Calculated properties

Task: estimate the rigid-ion Morse (force field) result for alpha-quartz GeO2 in P3121.
Answer: volume 16.6 Å³ per atom
In experiments on it, the volume is 13.54 Å³/atom (298 K, diffraction).

Task: estimate the PET-OMAD-S (machine-learned potential) result for WMo6 in C2/m.
Answer: volume 15.4 Å³ per atom

Task: estimate the DFT-PBEsol result for Mg3ZnO4 in R-3m.
Answer: volume 9.5 Å³ per atom

Task: estimate the MACE-MPA-0 (machine-learned potential) result for LaBa2TaO6 in #12.
Answer: volume 16.6 Å³ per atom

Task: estimate the DFT-PBEsol result for CdBe4Se5 in I-4m2.
Answer: volume 18.9 Å³ per atom

Q: What does DFT-PBEsol give for TaB in #63?
A: The volume is 11.1 Å³ per atom.
Experiment gives it a volume of 11.21 Å³/atom (diffraction).

Q: What does DFT-PBE give for Na2Au2TeSe in #38?
A: The volume is 26.3 Å³ per atom.

Task: estimate the DFT-PBE result for IrRu3Rh6Ni2Al12 in Fmm2.
Answer: volume 13.3 Å³ per atom